According to rVV10, Hf2S2SeTe [Cm] (ordering with Cm symmetry, 30% of pairs unlike) (remark: doubtful: a label or description may not fit the structure that was computed) has an E_rel (reference: Pm ordering, 60% unlike pairs) of -5.352 meV atom⁻¹.
At the r2SCAN level, Y2Pd4In3 [P-3m1] shows a computed energy band gap of 0.00 eV.
At the PBEsol level, CuAgAl2S2Te2 [C2] (P1 order with 50% unlike pairs) shows an electron band mass of 0.17 m_e.
At the r2SCAN+rVV10 level, ordered Sn0.5Si2.5C [Pmm2] shows a computed energy band gap of 0.00 eV.
At the r2SCAN level, orthorhombic barium metasilicate shows a lattice constant a of 4.587 Å, a b of 5.617 Å, a c-axis length of 12.48 Å, a mass density of 4.410 g/cc, a mean nearest-neighbour (NN) spacing of 1.820 Å and a shortest center-to-vertex distance in the Si coordination polyhedron of 1.602 Å. Measurements on BaSiO3 (P212121) find a = 4.585, b = 5.619, c = 12.45 Å (powder XRD, on the paper's own axes) and a density of 4.399 g/cm³ (orthorhombic, 298 K).
At the HSE06 level, YAuOS [Cmme] shows a computed energy band gap of 1.18 eV.
At the r2SCAN level, Si3Ge2Sn [I-4m2] shows a ΔEf of 0.07 eV/atom.
At the PET-MAD-S 1.6 (machine-learned potential) level, ScSnF5 [Immm] shows a G_Hill of 21.36 GPa, a VRH-averaged elastic modulus E of 58.22 GPa, a Voigt-Reuss-Hill Poisson ratio ν_VRH of 0.363, a vL (polycrystal) of 5.300 km/s, a transverse elastic wave velocity in the polycrystal of 2.458 km/s and an elastic Debye temperature θD of 318.3 K.
According to r2SCAN+rVV10, TiPtS3Se [Pm] has a mass density of 5.796 g/cc, a mean nearest-neighbour (NN) spacing of 2.378 Å, a lattice constant a of 5.831 Å, a b of 3.510 Å, a c-axis length of 5.859 Å and a β (conventional cell) of 92.45 deg.
At the LDA level, Mg6Pt2Ag [P-3m1] shows a mean density of states in a window of roughly ±0.2 eV centred on EF of 0.356 states/eV per atom.
According to HSE06, CuFe2Se4 [C2/m] has a ΔEf of -0.29 eV/atom.
At the r2SCAN level, HfPd2In [P4/mmm] (+1.6% (001) biaxial strain) (remark: without LO-TO splitting) shows a maximum zone-center phonon frequency (no LO-TO splitting) of 167 cm^-1.
According to BEEF-vdW, Y2ScNi9 [R-3m] has a mean density of states in a window of roughly ±0.4 eV centred on EF of 0.977 states/eV per atom, a spin polarisation near the Fermi level of -6.43 % and a max. atomic spin moment ms of 0.081 μB.
At the revPBE0 level, Na2La2SbCl5 [I4/mmm] (at 2 GPa) shows a computed energy band gap of 0.85 eV.
According to PBEsol, SrAsF [Cmcm] has a ΔEf of -2.34 eV/atom.
At the r2SCAN+rVV10 level, melilite-type Sr2MnGe2OS6 (antiferromagnetic order between adjacent (100) planes) shows a computed energy band gap of 2.36 eV. In experiments on Sr2MnGe2OS6 (P-421m), the band gap is 3.51 eV (optical).